First-principles data

Compound, Space group, System, Theory, Remark, Result, lab value
Pt4Pd3Sb, I4/mmm, "(100) face, film thickness 9.9 Å", HSE12s, -, density of states within about 0.2 eV of the Fermi level 0.662 states/eV per atom, -
TaMo7, R-3m, -, PET-OMat-S (machine-learned potential), -, formation energy -0.06 eV/atom, -
Si6C, R3m, "neutral V_Si (site 11 of 12), 42-atom simulation cell, Si-rich chemical potentials", HSE06, doubtful: it includes the strain energy of another functional's geometry, formation energy 3.11 eV, -
FeSi2, Cmce, -, HSE06, -, calculated widest gap near the Fermi level 1.661 eV; calculated gap between filled and empty levels 1.661 eV, "band gap 0.85 eV (β, direct, approximate)"
LaPt4Ag, F-43m, "Zn_Ag, 1/8 substitution", r²SCAN+rVV10, -, density of states within about 0.4 eV of the Fermi level 0.523 states/eV per atom, -
SbSe, C2/m, -, TM, -, calculated band gap 0.00 eV, -
Zr5Ir3, P6_3/mcm, "Au_Ir, with 16.7% gold", TASK, -, density of states within about 0.4 eV of the Fermi level 0.781 states/eV per atom, -
LaYRhCu, F-43m, "(110) surface, 4.9 Å film", PBEsol, -, work function 2.71 eV, -
MoVC2, P-3m1, -, PET-OMat-S (machine-learned potential), -, lowest optical phonon at the zone centre (negative if imaginary) 179.5 cm⁻¹, -
Zr6RhAs2, P31m, "neutral V_Zr (14-fold site), cell size N_atoms = 27", PBEsol, -, density of states within about 0.4 eV of the Fermi level 0.809 states/eV per atom, -
Heusler MnFe2Si, -, "Pt_Fe, 1/16 substitution", SevenNet-0 (machine-learned potential), -, substitution energy 0.29 eV, -
InGa2Te3, Cm, "isolated sheet, 1L nanosheet", HSE06+D3(BJ), -, calculated band gap 2.12 eV, -
CdZn3S3Te, Cm, -, Stillinger-Weber (force field), without LO-TO splitting, highest zone-center phonon frequency 436 cm-1, -
BiSbTe2O7, C2, -, MACE-MPA-0+D3(BJ) (machine-learned potential), -, formation energy -1.36 eV/atom, -
Co3Cu3S8, R-3m, "neutral Cu_Co, 28-atom supercell, referenced to the pure elements", rVV10, doubtful: it includes the strain energy of another functional's geometry, formation energy 1.64 eV, -
orthorhombic PtSi, Pnma, "(110) surface, 6.1 Å film", HSE06, -, work function 4.96 eV, PtSi (Pnma): work function 5.4 eV (300 K)
Ni3Si, Pm-3m, "Pt_Ni, 1/24 substitution", SOGGA, doubtful: it includes the strain energy of another functional's geometry, substitution energy 0.20 eV, -
Zr2VTe6, -, isolated sheet, TM, -, density of states within about 0.4 eV of the Fermi level 0.517 states/eV per atom; spin polarisation near the Fermi level 38.19 %; largest spin moment on one atom 1.461 μB, -
K2VCl3F, Immm, -, PBEsol+DMFT, not the ground state, largest lasting moment of a d shell in the paramagnet 2.965 μB; largest instantaneous moment of a d shell 3.020 μB, -
YRh3Cu2, P6/mmm, "La_Y, 1/6 substitution", HSE06, -, substitution energy -0.19 eV, -
YScO3, Pnma, "(001) surface, 5.4 Å film", r²SCAN+D3(BJ), -, electron affinity 2.19 eV, -
YAgSnTe3, P21/m, "neutral Ag vacancy, 24-atom cell", r²SCAN, -, mean outward shift of the defect site's first shell of neighbours -0.091 Å; largest shift of a host atom 0.933 Å, -
alpha′-AlH3, -, "neutral V_Al (site 1 of 2), cell size N_atoms = 72", vdW-DF, -, calculated widest gap near the Fermi level 2.919 eV; calculated gap between filled and empty levels 0.000 eV, "undoped AlH3 (R-3c): optical gap 3.72 eV (powder, UV-vis diffuse reflectance absorption edge)"
FrK2Ag3Bi2, R-3m, -, PBEsol, -, bulk modulus 20 GPa, -
VFePtPd, I-4m2, -, vdW-DF2, doubtful, density of states within about 0.2 eV of the Fermi level 0.890 states/eV per atom; mean Fermi velocity 2.565 10⁵ m/s; spin polarisation near the Fermi level -65.74 %; largest spin moment on one atom 2.590 μB, -
HgSnBi2, Fm-3m, "(110) face, film thickness 5.4 Å", r²SCAN, doubtful, density of states within about 0.2 eV of the Fermi level 0.322 states/eV per atom, -
CaZnO2, Pnma, "(001) face, film thickness 10.7 Å", TM, doubtful: it includes the strain energy of another functional's geometry, surface energy 1.51 J/m2, -
HfCrFeAl, F-43m, "(110) face, film thickness 6.5 Å", LDA, -, net magnetic moment 0.86 μB/atom, -
LiOH, P4/nmm, "neutral O_i, 48-atom supercell, referenced to the pure elements", MS-PBEl, doubtful: it includes the strain energy of another functional's geometry, formation energy 1.30 eV, -
Ag2Cu5Al5, P3m1, -, rev-vdW-DF2, -, density of states within about 0.4 eV of the Fermi level 0.317 states/eV per atom, -
Zn2ZrTi3O10, Cm, -, r²SCAN, -, calculated band gap 2.98 eV, -
Ti2FeIr, Fm-3m, "(110) surface, 4.3 Å film", PBEsol+DMFT, -, largest lasting moment of a d shell in the paramagnet 0.276 μB; largest instantaneous moment of a d shell 1.833 μB; mass enhancement of the quasiparticles 1.260, -